Calculated properties

crystal  symmetry  system  method  remark  result  measured
fcc nickel  -  -  WC  -  net magnetic moment μ 0.6 Bohr magnetons per atom  saturation moment per atom 0.606 μB (extrapolated to 0 K)
CdI2-type hafnium diselenide  -  isolated sheet, layer count 4  rev-vdW-DF2  -  calculated electronic band gap 0.5 eV  HfSe2 (P-3m1): band gap 1.13 eV (n-type)
ordered W0.5Mo0.5Ge0.5Si1.5  Amm2  -  PBE  doubtful  density of states N(E) averaged over approximately E_F ± 0.2 eV 0.115 states/eV per atom  -
PdPtSi  I-4m2  Pd_Pt^{0}, relative to the pure elements, supercell of 24 atoms  MACE-MPA-0 (machine-learned potential)  doubtful  ΔE_f 0.2 eV  -
Hf4ZrN5  C2/m  -  PBE  -  density of states N(E) averaged over approximately E_F ± 0.4 eV 0.303 states/eV per atom  -
Ti2P  P-62m  -  PBEsol  -  density of states N(E) averaged over approximately E_F ± 0.4 eV 0.764 states/eV per atom  -
ordered Mg0.5Zn0.5O(10-10) surface  R-3m  3.5-Å-thick slab  HSE06@PBE  -  ionization potential 6.8 eV  -
Ag2ReCl6  R-3  Va_Ag^{0}, relative to the pure elements, supercell of 36 atoms  r2SCAN+rVV10  not the ground state; doubtful: it includes the strain energy of another functional's geometry  ΔE_f 1.0 eV  -
tetragonal BaO2  I4/mmm  (001) surface, 10.1 Å film  LAK  -  electron affinity χ 1.7 eV  -
HfZrC2  R-3m  (10-10) surface, 5.7 Å film  PBEsol  -  density of states N(E) averaged over approximately E_F ± 0.2 eV 0.628 states/eV per atom  -
palladium(II) selenide  P6_3/mmc  -  r²SCAN  -  unit cell dimension a 3.832 Å; lattice constant c 5.794 Å; mass per unit volume 8.357 g cm⁻³; average nearest-neighbor distance ⟨d_NN⟩ 2.644 Å; closest atom–atom distance 2.644 Å  PdSe (P42/m): density 7.8 g/cm³
Hf3S5Se  Cm  isolated sheet, layer count 2  LDA  -  calculated minimum direct energy gap 0.915 eV  bulk Hf3S5Se (alloy, P-3m1): band gap 1.73 eV (300 K, optical absorption edge)
InGaAlSb3  P3m1  neutral Sb vacancy (next to 1 Al and 3 In), 24-atom cell  PBE  doubtful: the cell isn't fully relaxed  calculated E_LUMO − E_HOMO 0.000 eV  -
WCoP(001) surface  Pnma  10.0-Å-thick slab  PBEsol  -  E_surf 2.8 J m⁻²  -
hcp Ru  P63/mmc  (0001) surface, 10.6 Å film  r²SCAN  doubtful: it includes the strain energy of another functional's geometry  E_surf 2.8 J m⁻²  -
monoclinic hafnium dioxide(001) surface  -  7.9-Å-thick slab  HSE06@PBE  -  calculated electronic band gap 6.1 eV  bulk HfO2 (monoclinic, P21/c): band gap 5.7 eV